Calculated properties

PET-MAD-S 1.6 (machine-learned potential) predicts that rock-salt hafnium monocarbide (+2% uniaxial strain along [001]) has a lowest optical phonon at the zone centre (negative if imaginary) of 347.7 cm⁻¹.
DFT-LDA predicts that TiTaRu$_2$ (space group #225) (remark: doubtful) has a density of states within about 0.2 eV of the Fermi level of 0.802 states/eV per atom.
r2SCAN meta-GGA gives δ-niobium mononitride a mean Fermi velocity of 8.988 10⁵ m/s, a shear modulus (Hill average) of 127.5 GPa, a Young's modulus (Hill average) of 338.3 GPa, an elastic constant C11 of 678.8 GPa, an elastic constant C12 of 148.5 GPa and an elastic constant C44 of 74.30 GPa. When it is measured, the shear modulus is 165 GPa (Voigt average of elastic constants measured by neutron scattering), the Young's modulus is 400 GPa (sound velocity), the C11 is 608 GPa (295 K, neutron scattering), the C12 is 134 GPa (295 K, neutron scattering) and the C44 is 117 GPa (295 K, neutron scattering).
PW91 predicts that Sn2GeSi2 (space group R3m) (remark: doubtful) has a density of states within about 0.2 eV of the Fermi level of 0.037 states/eV per atom.
DFT (PBE) gives Pd2AuAg (space group C2/m) a lattice constant a of 9.463 Å, a lattice constant b of 2.853 Å, a lattice constant c of 4.963 Å, a density of 13.03 g/cm³, a mean distance to the nearest neighbour of 2.848 Å and a β of the conventional cell of 99.89 °.
DFT-LDA gives MgLaScO4 (space group I4mm) a formation energy of -3.2 eV per atom.
TPSS predicts that HfTeF$_2$ (space group #123) (-1% biaxial strain in the (001) plane) has an energy relative to the unstrained cell of 4.415 meV/atom and a mean in-plane stress, positive in tension of -2.417 GPa.
SCAN predicts that CuLi$_2$Sb (space group #225) has a density of states within about 0.2 eV of the Fermi level of 0.314 states/eV per atom and a mean Fermi velocity of 6.962 10⁵ m/s.
PET-OMAD-S (machine-learned potential) gives PbZr3O4F6 (space group Fm-3m) (at 12 GPa) a lowest optical phonon at the zone centre (negative if imaginary) of 68.80 cm⁻¹.
DFT (PBE) gives ScCo$_3$C (space group #221) a lattice constant a of 3.803 Å, a density of 7.060 g/cm³ and a mean distance to the nearest neighbour of 2.059 Å.
DFT (PBE) gives Nb$_3$MoN$_4$ (space group #221) a longitudinal speed of sound in a polycrystal of 7.399 km/s, a transverse speed of sound in a polycrystal of 3.610 km/s and an elastic Debye temperature of 549.0 K.
r2SCAN meta-GGA predicts that GeSn2 (space group P-3m1) has a volume of 31 Å³ per atom.
r2SCAN+SOC gives Bi$_2$PbHfO$_6$ (space group #148) (at 3 GPa) (remark: doubtful) a hole mass (harmonic mean over directions) of 1.614 m_e.
HSE06@PBE gives GeSiN$_2$O (space group #4) (+2% uniaxial strain along [010], other dimensions held) a calculated smallest direct gap of 5.106 eV.
DFT (PBEsol) predicts that a sheet of CuF2 has a largest spin moment on one atom of 0.693 μB.
rev-vdW-DF2 predicts that Ge$_2$Bi$_2$Te$_5$ (space group #160) (+0.75% biaxial strain in the (0001) plane) has a volume of 32 Å³ per atom.
r2SCAN meta-GGA gives Cu$_2$GaAlO$_4$ (space group #10) (at 10 GPa) a calculated band gap of 1.8 eV. Experimentally, CuAl0.5Ga0.5O2 (alloy, R-3m) at ambient pressure has a band gap of 2.84 eV (optical absorption).
DFT-LDA gives GaAlPSb (space group Pmm2) a lowest optical phonon at the zone centre (negative if imaginary) of 73.59 cm⁻¹.
r2SCAN+SOC predicts that a nanosheet of Sn$_2$SbPCl$_2$ (on the lattice of Sn2AsPCl2) (remark: doubtful) has an electron affinity of 3.8 eV.
MACE-MPA-0 (machine-learned potential) gives La$_2$Sc$_2$SnSi (space group #107) (+1% biaxial strain in the (001) plane) an energy relative to the unstrained cell of 1.710 meV/atom and a mean in-plane stress, positive in tension of 0.990 GPa.
PBE0@PBE predicts that lithium bismuthate (LiBiO$_3$) (space group #167) has a calculated band gap of 2.4 eV. In experiments on LiBiO3 (Pccn), the optical gap is 1.8 eV (diffuse reflectance).
DFT-LDA gives Lu$_4$PdGe$_8$ (space group #25) a volume of 19 Å³ per atom.
SevenNet-0 (machine-learned potential) gives CoRuV$_4$ (space group #123) an elastic constant C11 of 162.1 GPa, an elastic constant C12 of 174.2 GPa, an elastic constant C13 of 133.8 GPa, an elastic constant C33 of 186.2 GPa and an elastic constant C44 of -14.73 GPa.
DFT (PBE) predicts that BaAl$_2$HfO$_6$ (space group #123) has a hole mass (harmonic mean over directions) of 2.052 m_e.